Simulation summary

cubic Al3InN4 (space group P-43m, No. 215) / PET-OMat-S (machine-learned potential) / volume: 11.8 Å³/atom
C11b TaNi2 / DFT-PBEsol / density of states within about 0.2 eV of the Fermi level: 0.446 states/eV per atom / mean Fermi velocity: 4.118 10⁵ m/s
cubic LaPb3 (space group Pm-3m, No. 221) / DFT (LDA) (remark: doubtful) / mean Fermi velocity: 5.332 10⁵ m/s
trigonal Ti2W2AlC3 (space group P3m1, No. 156), +1% biaxial strain in the (0001) plane / DFT-r2SCAN / lattice constant a: 3.078 Å / lattice constant c: 23.56 Å / density: 9.045 g/cm³ / mean distance to the nearest neighbour: 2.219 Å / shortest distance from Al to its first shell of neighbours: 2.778 Å / longest distance from Al to its first shell of neighbours: 3.078 Å
WMoS4, sheet, -2% uniaxial strain in its plane, at right angles to a shortest lattice vector / GFN1-xTB (tight binding) / energy relative to the unstrained cell: 3.737 meV/atom / uniaxial stress, positive in tension: -2.022 N/m
Fe9PtPd2 (space group Cmmm), +1.8% shear strain between [100] and [010] / PET-OMat-S (machine-learned potential) / energy relative to the unstrained cell: -0.112 meV/atom / shear stress: 0.169 GPa
monoclinic SnSSe (space group P2/m, No. 10) / PBE+D3(BJ) / volume: 24.1 Å³/atom
monoclinic Ge3Si3N8 (space group Pm, No. 6), +1% biaxial strain in the (010) plane / HSE06@PBE / calculated band gap: 4.66 eV
ZrO2 (space group P42/nmc), +3% uniaxial strain along [110], other dimensions held / DFT-PBEsol (remark: without LO-TO splitting) / top optical phonon: 624 cm-1; vs experiment: unstrained ZrO2 (tetragonal, P42/nmc): highest zone-centre phonon = 648 cm⁻¹ (powder, Raman spectroscopy)
orthorhombic Au3PdCu4Sn4 (space group Amm2, No. 38) / rSCAN / density of states within about 0.4 eV of the Fermi level: 0.291 states/eV per atom
monoclinic HfZrSi2O8 (space group P2, No. 3), on the lattice of HfTiSi2O8 / PBE0 / calculated band gap: 6.19 eV
trigonal Ti2ZrS6 (space group P-3m1, No. 164) / PBE+D3(BJ) / volume: 19.3 Å³/atom
cubic LaAgO3 (space group Pm-3m, No. 221), at 5 GPa / DFT-r2SCAN / density of states within about 0.2 eV of the Fermi level: 0.164 states/eV per atom
tetragonal CoIn2 (space group I4/mmm, No. 139) / SevenNet-0 (machine-learned potential) / energy of formation: 0.12 eV/atom
tetragonal InAlP2 (space group P-4m2, No. 115), +0.8% biaxial strain in the (001) plane / DFT-PBE / calculated band gap: 1.55 eV; vs experiment: In0.5Al0.5P (zincblende random alloy, F-43m): smallest direct gap = 2.6 eV (film, low-temperature optical absorption)
orthorhombic Li2AgSb (space group Cmcm, No. 63) / MACE-MPA-0 (machine-learned potential) / volume: 20.6 Å³/atom; vs experiment: Li2AgSb (F-43m): volume = 17.83 Å³/atom (diffraction)